SrCuSeF (P4/nmm): calculated and measured properties

Lattice constant a: expt.: 4.063 Å (diffraction) | calculated: PBEsol 4.021 Å; HSE06 4.074 Å; r2SCAN 4.054 Å
Volume: expt.: 18.25 Å³/atom (diffraction) | calculated: CHGNet 0.3.0 (machine-learned potential) 18.75 Å³/atom; r2SCAN 18.14 Å³/atom; PBEsol 17.65 Å³/atom; SevenNet-0 (machine-learned potential) 18.62 Å³/atom; PET-MAD-S 1.6 (machine-learned potential) 18.19 Å³/atom; PET-OMAD-S (machine-learned potential) 17.55 Å³/atom; MS-B86bl 18.65 Å³/atom; LDA 16.84 Å³/atom; HSEsol 17.66 Å³/atom; r²SCAN+rVV10 17.82 Å³/atom; PBEsol+D3(BJ) 16.93 Å³/atom; AM05 17.7 Å³/atom; HSE06 18.47 Å³/atom; HISS 18.31 Å³/atom
Lattice constant c: expt.: 8.842 Å (diffraction) | calculated: HSE06 8.902 Å; PBEsol 8.728 Å; r2SCAN 8.848 Å